First-principles data

Formula; Space group; Case; Functional; Remark; Result; measured
Ca2Co3Au; R-3m; biaxially strained by +1% in the (10-10) plane; r2SCAN; -; "lattice constant c 14.07 Å; density 7.244 g/cm³; mean distance to the nearest neighbour 2.711 Å; shortest distance from Co to its first shell of neighbours 2.520 Å; longest distance from Co to its first shell of neighbours 3.356 Å; strain normal to the (10-10) plane -0.686 %"; -
LiAgZnGeTe4; I-4; -; r2SCAN; doubtful: two programs disagree under PBEsol; lattice constant c 12.96 Å; -
MgCdHg2Se4; I-42m; +0.8% uniaxial strain along [100]; HSE06; -; "lattice constant c 12.13 Å; density 6.202 g/cm³; mean distance to the nearest neighbour 2.616 Å; shortest distance from Mg to its first shell of neighbours 2.585 Å; longest distance from Mg to its first shell of neighbours 2.585 Å; mean transverse strain -0.331 %"; -
MgCdSi2As4; I-4; +2.4% uniaxial strain along [110]; r2SCAN; -; "lattice constant c 10.65 Å; density 4.291 g/cm³; mean distance to the nearest neighbour 2.430 Å; shortest distance from Mg to its first shell of neighbours 2.615 Å; longest distance from Mg to its first shell of neighbours 2.636 Å; mean transverse strain -0.803 %"; -
dimanganese boride (Mn2B); I4/mcm; biaxially strained by +1% in the (100) plane; r2SCAN; -; "lattice constant c 4.111 Å; density 7.717 g/cm³; mean distance to the nearest neighbour 2.116 Å; shortest distance from B to its first shell of neighbours 2.056 Å; longest distance from B to its first shell of neighbours 2.159 Å; strain normal to the (100) plane -0.781 %"; unstrained Mn2B (tetragonal, I4/mcm): a = 5.149, c = 4.209 Å, density 7.2 g/cm³ (298 K)
GaAl2NP2; P3m1; -0.5% biaxial strain in the (0001) plane; HSE06; doubtful: the cell may not be fully relaxed; "lattice constant c 9.037 Å; strain normal to the (0001) plane 0.366 %"; -
magnesium sulphate (MgSO4); I-4; -; HSE06; -; "lattice constant c 7.643 Å; density 1.897 g/cm³; mean distance to the nearest neighbour 1.536 Å; shortest distance from O to its first shell of neighbours 1.458 Å; longest distance from O to its first shell of neighbours 1.458 Å"; MgSO4 (orthorhombic): density 2.93 g/cm³ (observed density)
LiNbO3-type lithium metatantalate; -; biaxially strained by +0.8% in the (10-10) plane; r2SCAN; -; "lattice constant c 13.91 Å; density 7.367 g/cm³; mean distance to the nearest neighbour 1.937 Å; shortest distance from O to its first shell of neighbours 1.907 Å; longest distance from O to its first shell of neighbours 2.294 Å; strain normal to the (10-10) plane -0.443 %"; "unstrained LiTaO3 (R3c): density 7450 kg/m³, or 7.45 g/cm³ (single crystal, trigonal 3m); unstrained LiTaO3 (rhombohedral, R3c): a = 5.153, c = 13.755 Å"
rhombohedral barium titanium oxide; -; biaxially strained by +3% in the (10-10) plane; r2SCAN; -; "lattice constant c 7.194 Å; density 5.699 g/cm³; mean distance to the nearest neighbour 2.052 Å; longest distance from Ba to its first shell of neighbours 3.117 Å; strain normal to the (10-10) plane -1.373 %"; "unstrained BaTiO3 (R3m): a = 5.654, c = 6.954 Å (diffraction); unstrained BaTiO3 (tetragonal, P4mm): density 6000 kg/m³"
ordered YTe0.5Se0.5; R3m; [11-20] axis strained uniaxially by +0.75%; r2SCAN; -; "lattice constant c 21.74 Å; density 5.983 g/cm³; mean distance to the nearest neighbour 2.912 Å; shortest distance from Y to its first shell of neighbours 2.822 Å; longest distance from Y to its first shell of neighbours 3.154 Å; mean transverse strain -0.212 %"; -
La3AuGa2; P4/mmm; -; r2SCAN; doubtful: two programs disagree under PBEsol; lattice constant c 11.78 Å; -
Mg4SnS4Te; R3m; -; r2SCAN; doubtful: two programs disagree under PBEsol; lattice constant c 48.30 Å; -
V2Ir3; Immm; at a pressure of 12 GPa; r2SCAN; doubtful; lattice constant c 13.69 Å; -
tetragonal platinum monosulfide; -; [100] axis strained uniaxially by -1%; HSE06; -; "lattice constant c 6.081 Å; density 10.18 g/cm³; mean distance to the nearest neighbour 2.313 Å; shortest distance from Pt to its first shell of neighbours 2.312 Å; longest distance from Pt to its first shell of neighbours 2.317 Å; mean transverse strain 0.210 %"; "unstrained PtS (cooperite, P42/mmc): density 10.254 g/cm³ (X-ray); unstrained PtS (tetragonal, P42/mmc): a = 3.48, c = 6.11 Å (X-ray diffraction)"
V2MoO8; Cmm2; -; r2SCAN; doubtful: two programs disagree under PBEsol; "lattice constant c 4.145 Å; shortest distance from V to its first shell of neighbours 1.580 Å"; a = 3.62, b = 19.4, c = 4.13 Å (diffraction, on the paper's own axes)
LiCdPTe4; I-4; -0.8% uniaxial strain along [110]; HSE06; -; "lattice constant c 10.62 Å; density 4.577 g/cm³; mean distance to the nearest neighbour 2.553 Å; shortest distance from Cd to its first shell of neighbours 2.838 Å; longest distance from Cd to its first shell of neighbours 2.839 Å; mean transverse strain 0.256 %"; -